## monoclinic CuGaGe2N4 (space group Pc, monoclinic)
HSE06 hybrid DFT results
computed least direct gap: 1.99 eV

## tetragonal Pt2TeI2 (space group I-4m2, tetragonal)
HSE06 hybrid DFT results
computed least direct gap: 1.99 eV

## FeO(OH) (space group P213)
r²SCAN+U results
computed least direct gap: 2.05 eV

## CsKCa2Bi2 (space group Pmn21)
HSE06 hybrid DFT results
computed least direct gap: 1.47 eV

## NbSbO4 (space group Cc)
HSE06 hybrid DFT results
computed least direct gap: 3.74 eV
lab value: NbSbO4 (Pna21): band gap = 3.1 eV (powder)

## BeAl2SiN4 (space group Pc)
HSE06 hybrid DFT results
computed least direct gap: 6.51 eV

## monoclinic CsBH4S4 (space group Cc, monoclinic)
r2SCAN meta-GGA results
computed least direct gap: 4.52 eV

## LiMgBO3 (space group P-1)
HSE06 hybrid DFT results
computed least direct gap: 6.92 eV

## orthorhombic MgMn5As4 (space group Ima2, orthorhombic)
r2SCAN meta-GGA results
computed least direct gap: 0.91 eV

## triclinic rubidium telluride (space group P-1, triclinic)
HSE06 hybrid DFT results
computed least direct gap: 1.82 eV

## orthorhombic lanthanum gallate (space group Imma, orthorhombic)
HSE06 hybrid DFT results
computed least direct gap: 5.31 eV
lab value: LaGaO3 (Pnma): band gap = 4.4 eV

## Ca3SeS2 (space group I4/mmm)
HSEsol results
computed least direct gap: 3.24 eV
density: 3.10 g/cm³
energy above competing phases: 12 meV/atom